DFT results

| Compound | Space group | System | Method | Remark | Result | experiment |
|---|---|---|---|---|---|---|
| SnTeO4 | Cmmm | - | MACE-MPA-0+D3(BJ) (machine-learned potential) | - | Voigt–Reuss–Hill shear modulus 57.45 GPa; polycrystalline Young's modulus (Hill) 155.3 GPa; ν_VRH 0.352; vL (polycrystal) 6.296 km s⁻¹; aggregate shear-wave velocity VS 3.011 km s⁻¹; Debye temperature from elastic constants 422.8 K | - |
| α-quartz SiO₂ | - | - | DFT (PBEsol) | - | mean atomic volume 12.8 A^3/atom | volume 12.58 Å³/atom (diffraction) |
| rock-salt LiCl | Fm-3m | +2% biaxial strain in the (001) plane, other dimensions held | DFT (PBEsol) | - | mean nearest-neighbour distance 2.532 Å; distance from chlorine to the closest atom in its first coordination shell 2.532 Å; maximum distance from Cl to its first-shell neighbors 2.583 Å | - |
| ordered W₀.₅Mo₀.₅N | P6₃/mmc, hexagonal | - | MACE-MPA-0 (machine-learned potential) | - | mean atomic volume 9.9 A^3/atom | - |
| AuPd₄ | R3̄m, rhombohedral | fixed AuAg₄ cell | DFT (PBE) | - | calculated band gap 0.00 eV | - |
| ordered Hg₀.₂₅Cd₀.₇₅S₀.₇₅Se₀.₂₅ | P3m1, trigonal | - | PW91 | - | mean atomic volume 27.0 A^3/atom | - |
| Sc2InGaO6 | R3 | - | DFT (PBEsol) | - | calculated band gap 3.23 eV | - |
| Ba3BPO3 | P63/mmc | -1% biaxial strain in the (0001) plane | r2SCAN meta-GGA | - | calculated Eg (direct) 2.054 eV | - |
| SnSb₂Te₄ | - | 2D form | DFT (PBE) | - | electron affinity χ 4.33 eV | - |
| InAlO₃ | P6₃/mmc, hexagonal | +1% (101̄0) biaxial strain | DFT (PBE) | - | E_strain 2.029 meV per atom; average in-plane normal stress (+ tensile, − compressive) 2.846 GPa | - |
| InAl4BN6 | P3m1 | - | DFT-LDA | - | directionally averaged hole effective mass (harmonic mean) 0.743 m_0 | - |
| CuSnO₂ | - | 2D form | DFT (PBE) | - | DOS within ~0.2 eV of EF 0.251 states/eV per atom; mean 2D Young's modulus 52.16 N/m | - |
| MgPb₂SSe₂ | P3̄m1, trigonal | - | DFT-LDA | doubtful: the gap is so narrow that the bands may be inverted | electron effective mass m* 0.23 m_0 | - |
| Pd₂BiSb | P6̄m2, hexagonal | - | PET-OMAD-S (machine-learned potential) | - | mean atomic volume 21.1 A^3/atom | - |
| Ga4PAs3 | Pc | - | DFT (PBEsol) | - | lattice parameter along the a axis 6.861 Å; b-axis lattice constant 7.925 Å; unit-cell edge length c 6.860 Å; mass density 5.047 g cm⁻³; mean nearest-neighbour distance 2.401 Å; cell angle beta (conventional cell) 109.4 deg | - |
| WHfS₂Se₂ | Pm, monoclinic | - | r2SCAN+D3(BJ) | - | mass density 7.660 g cm⁻³; mean nearest-neighbour distance 2.485 Å; lattice parameter along the a axis 5.956 Å; b-axis lattice constant 3.372 Å; unit-cell edge length c 12.62 Å; cell angle beta (conventional cell) 90.40 deg | - |